Calculated properties

DFT (r2SCAN) predicts that Be$_5$Te$_3$Se$_2$ (space group I$\bar{4}$m2) has an electronic part of the relative permittivity (ε$_{el}$) of 6.42, an ε$_0$ − ε$_∞$ of 1.70, a refr. index of 2.53, a double refraction of 0.006, a reflectance in the transparent region below the gap of 0.188 and an α$_e$ of 31.3 Å³ per formula unit.

hybrid DFT (HSE06) gives SbO$_2$F (space group Cc) an electronic part of the relative permittivity (ε$_{el}$) of 3.39, a refr. index of 1.84, a double refraction of 0.114, a reflectance in the transparent region below the gap of 0.088 and an α$_e$ of 5.31 Å³ per formula unit.

r²SCAN+U and HSE06 gives K2MnF6 (space group Fm-3m) an electronic part of the relative permittivity (ε$_{el}$) of 2.13, an ε$_0$ − ε$_∞$ of 3.22, a refr. index of 1.46, a double refraction of 0.000, a reflectance in the transparent region below the gap of 0.035 and an α$_e$ of 8.75 Å³ per formula unit.

hybrid DFT (HSE06) predicts that CuAl$_3$Se$_5$ (space group P1) has an electronic part of the relative permittivity (ε$_{el}$) of 5.83, a refr. index of 2.41, a double refraction of 0.018, a reflectance in the transparent region below the gap of 0.172 and an α$_e$ of 31.1 Å³ per formula unit.

DFT (r2SCAN) gives YBi$_2$O$_4$I (space group P4/mmm) an electronic part of the relative permittivity (ε$_{el}$) of 5.94, an ε$_0$ − ε$_∞$ of 19.1, a refr. index of 2.44, a double refraction of 0.189, a reflectance in the transparent region below the gap of 0.175 and an α$_e$ of 22.0 Å³ per formula unit.

DFT (r2SCAN) gives LiBa$_4$CuO$_4$(CO$_3$)$_2$ (space group I$\bar{4}$2m) an electronic part of the relative permittivity (ε$_{el}$) of 3.65, an ε$_0$ − ε$_∞$ of 14.5, a refr. index of 1.91, a double refraction of 0.099, a reflectance in the transparent region below the gap of 0.098 and an α$_e$ of 28.4 Å³ per formula unit.

DFT (r2SCAN) predicts that BaAl2Si2O8 (space group P-3) has an electronic part of the relative permittivity (ε$_{el}$) of 2.49, an ε$_0$ − ε$_∞$ of 4.82, a refr. index of 1.58, a double refraction of 0.007, a reflectance in the transparent region below the gap of 0.050 and an α$_e$ of 15.1 Å³ per formula unit. Experiment gives BaAl2Si2O8 (celsian, C2/c) a refractive index of 1.59 (at 589 nm, single listed value) and a size of the birefringence of 0.01 (at 589 nm).

DFT (r2SCAN) predicts that BaF7Nb (space group No. 11) has an electronic part of the relative permittivity (ε$_{el}$) of 2.48, an ε$_0$ − ε$_∞$ of 6.30, a refr. index of 1.57, a double refraction of 0.033, a reflectance in the transparent region below the gap of 0.050 and an α$_e$ of 10.3 Å³ per formula unit.

r²SCAN and r²SCAN+rVV10 gives indium(III) phosphide (space group P4$_2$/mnm) an electronic part of the relative permittivity (ε$_{el}$) of 8.88, an ε$_0$ − ε$_∞$ of 2.60, a refr. index of 2.98, a double refraction of 0.029, a reflectance in the transparent region below the gap of 0.248 and an α$_e$ of 9.28 Å³ per formula unit. When InP (F-43m) is measured, the refractive index is 3.549 (at 619.9 nm, spectroscopic ellipsometry). When InP (zincblende, F-43m) is measured, the electronic permittivity is 9.61 (from oscillator fit, infrared reflectance).

hybrid DFT (HSE06) gives bismuth titanate (space group Pc) an electronic part of the relative permittivity (ε$_{el}$) of 5.79, a refr. index of 2.41, a double refraction of 0.079, a reflectance in the transparent region below the gap of 0.170 and an α$_e$ of 35.9 Å³ per formula unit. As measured, Bi4Ti3O12 (phase not stated) has a refractive index of 2.59 (single crystal).

hybrid DFT (HSE06) predicts that Ca6Sb2AsP (space group P21/c) has an electronic part of the relative permittivity (ε$_{el}$) of 7.61, a refr. index of 2.76, a double refraction of 0.050, a reflectance in the transparent region below the gap of 0.219 and an α$_e$ of 50.8 Å³ per formula unit.

DFT (r2SCAN) gives BiZn$_2$ScO$_6$ (space group R3) an electronic part of the relative permittivity (ε$_{el}$) of 5.04, an ε$_0$ − ε$_∞$ of 15.2, a refr. index of 2.25, a double refraction of 0.042, a reflectance in the transparent region below the gap of 0.147 and an α$_e$ of 16.0 Å³ per formula unit.

r²SCAN and r²SCAN+rVV10 gives Ba2MgP2 (space group Ibam) an electronic part of the relative permittivity (ε$_{el}$) of 7.61, an ε$_0$ − ε$_∞$ of 12.3, a refr. index of 2.76, a double refraction of 0.205, a reflectance in the transparent region below the gap of 0.219 and an α$_e$ of 24.4 Å³ per formula unit.

hybrid DFT (HSE06) predicts that Bi$_2$OSF$_2$ (space group Pmc2$_1$) has an electronic part of the relative permittivity (ε$_{el}$) of 5.64, a refr. index of 2.37, a double refraction of 0.355, a reflectance in the transparent region below the gap of 0.166 and an α$_e$ of 14.8 Å³ per formula unit.

hybrid DFT (HSE06) gives Ag$_2$ZnF$_8$ (space group P2$_1$/c) an electronic part of the relative permittivity (ε$_{el}$) of 2.96, a refr. index of 1.72, a double refraction of 0.378, a reflectance in the transparent region below the gap of 0.070 and an α$_e$ of 13.9 Å³ per formula unit.

hybrid DFT (HSE06) gives Tm(SeO$_3$)Cl (space group Pnma) an electronic part of the relative permittivity (ε$_{el}$) of 3.08, a refr. index of 1.75, a double refraction of 0.087, a reflectance in the transparent region below the gap of 0.075 and an α$_e$ of 10.5 Å³ per formula unit.

DFT (r2SCAN) gives CaLa$_2$O$_4$ (space group Pnma) (remark: has imaginary modes) an electronic part of the relative permittivity (ε$_{el}$) of 4.25, a refr. index of 2.06, a double refraction of 0.068, a reflectance in the transparent region below the gap of 0.120, an α$_e$ of 13.8 Å³ per formula unit and a highest infrared-active longitudinal optical mode frequency of 572 cm^-1.

hybrid DFT (HSE06) predicts that 3R-molybdenum ditelluride has an electronic part of the relative permittivity (ε$_{el}$) of 14.8, a refr. index of 3.85, a double refraction of 1.411, a reflectance in the transparent region below the gap of 0.345 and an α$_e$ of 15.2 Å³ per formula unit. As measured, MoTe2 (2H, P63/mmc) has an electronic permittivity of 20.3 (in the basal plane, infrared reflectivity) and a refractive index of 4.84 (at 1550 nm, in the basal plane, spectroscopic ellipsometry). As measured, MoTe2 (P63/mmc) has a size of the birefringence of 1.54 (roughly, negative, for light of 1,550 nm, by spectroscopic ellipsometry, on exfoliated multilayer flakes).

hybrid DFT (HSE06) gives Sr2CoSi2O7 (space group P-421m) an electronic part of the relative permittivity (ε$_{el}$) of 2.80, a refr. index of 1.67, a double refraction of 0.023, a reflectance in the transparent region below the gap of 0.064 and an α$_e$ of 14.9 Å³ per formula unit. In experiments on it, the refractive index is 1.6766 (at 589 nm, greatest principal value).

DFT (r2SCAN) predicts that CdZn4Se4S (space group Imm2) has an electronic part of the relative permittivity (ε$_{el}$) of 6.25, an ε$_0$ − ε$_∞$ of 3.25, a refr. index of 2.50, a double refraction of 0.009, a reflectance in the transparent region below the gap of 0.184 and an α$_e$ of 35.2 Å³ per formula unit.

hybrid DFT (HSE06) predicts that zinc tin arsenide (space group P$\bar{4}$m2) has an electronic part of the relative permittivity (ε$_{el}$) of 12.5, a refr. index of 3.53, a double refraction of 0.041, a reflectance in the transparent region below the gap of 0.312 and an α$_e$ of 18.9 Å³ per formula unit. Experiment gives ZnSnAs2 (I-42d) an electronic permittivity of 13 (in the basal plane).

hybrid DFT (HSE06) predicts that inverse spinel zinc orthostannate (space group Imma) has an electronic part of the relative permittivity (ε$_{el}$) of 3.79, a refr. index of 1.95, a double refraction of 0.073, a reflectance in the transparent region below the gap of 0.103 and an α$_e$ of 9.32 Å³ per formula unit. Measurements on Zn2SnO4 (Fd-3m) find an electronic permittivity of 4.06 (film, optical reflectance) and a refractive index of 2.

hybrid DFT (HSE06) gives NaDySe$_2$ (space group R$\bar{3}$m) an electronic part of the relative permittivity (ε$_{el}$) of 5.37, a refr. index of 2.32, a double refraction of 0.273, a reflectance in the transparent region below the gap of 0.158 and an α$_e$ of 14.2 Å³ per formula unit.

hybrid DFT (HSE06) gives perovskite calcium metaplumbate an electronic part of the relative permittivity (ε$_{el}$) of 4.93, a refr. index of 2.22, a double refraction of 0.036, a reflectance in the transparent region below the gap of 0.144 and an α$_e$ of 9.26 Å³ per formula unit.

DFT (r2SCAN) gives BaZnAsF (space group P4/nmm) an electronic part of the relative permittivity (ε$_{el}$) of 6.95, an ε$_0$ − ε$_∞$ of 9.48, a refr. index of 2.64, a double refraction of 0.673, a reflectance in the transparent region below the gap of 0.203 and an α$_e$ of 13.6 Å³ per formula unit.

r²SCAN and HSE06 gives AlCr$_5$Se$_8$ (space group F$\bar{4}$3m) an electronic part of the relative permittivity (ε$_{el}$) of 12.0, an ε$_0$ − ε$_∞$ of 2.05, a refr. index of 3.47, a double refraction of 0.000, a reflectance in the transparent region below the gap of 0.305 and an α$_e$ of 55.9 Å³ per formula unit.

hybrid DFT (HSE06) predicts that magnesium orthosilicate (space group P$\bar{3}$m1) has an electronic part of the relative permittivity (ε$_{el}$) of 2.66, a refr. index of 1.63, a double refraction of 0.023, a reflectance in the transparent region below the gap of 0.058 and an α$_e$ of 6.21 Å³ per formula unit. Experiment gives Mg2SiO4 (forsterite) a refractive index of 1.67 (at 589 nm, single value for birefringent crystal). Experiment gives Mg2SiO4 (forsterite, Pnma) a size of the birefringence of 0.035 (at 589 nm).

hybrid DFT (HSE06) predicts that Ba5(BO3)3Br (space group C2221) has an electronic part of the relative permittivity (ε$_{el}$) of 3.05, a refr. index of 1.75, a double refraction of 0.017, a reflectance in the transparent region below the gap of 0.074 and an α$_e$ of 30.6 Å³ per formula unit.

hybrid DFT (HSE06) predicts that Ba$_2$La$_2$NiTe$_2$O$_{12}$ (space group R$\bar{3}$) has an electronic part of the relative permittivity (ε$_{el}$) of 3.96, a refr. index of 1.99, a double refraction of 0.076, a reflectance in the transparent region below the gap of 0.110 and an α$_e$ of 30.8 Å³ per formula unit.

r²SCAN and r²SCAN+rVV10 predicts that Cd$_4$Te$_3$Se (space group P$\bar{4}$3m) has an electronic part of the relative permittivity (ε$_{el}$) of 7.32, an ε$_0$ − ε$_∞$ of 3.13, a refr. index of 2.71, a double refraction of 0.000, a reflectance in the transparent region below the gap of 0.212 and an α$_e$ of 42.7 Å³ per formula unit.

r²SCAN+U and HSE06 gives ScMoO$_4$ (space group Pbcn) an electronic part of the relative permittivity (ε$_{el}$) of 6.04, an ε$_0$ − ε$_∞$ of 28.6, a refr. index of 2.46, a double refraction of 0.264, a reflectance in the transparent region below the gap of 0.178 and an α$_e$ of 10.4 Å³ per formula unit.

r²SCAN and r²SCAN+rVV10 predicts that Al$_2$SnSe$_4$ (space group Cccm) (remark: has imaginary modes) has an electronic part of the relative permittivity (ε$_{el}$) of 8.30, a refr. index of 2.88, a double refraction of 0.248, a reflectance in the transparent region below the gap of 0.235, an α$_e$ of 30.1 Å³ per formula unit and a highest infrared-active longitudinal optical mode frequency of 410 cm^-1.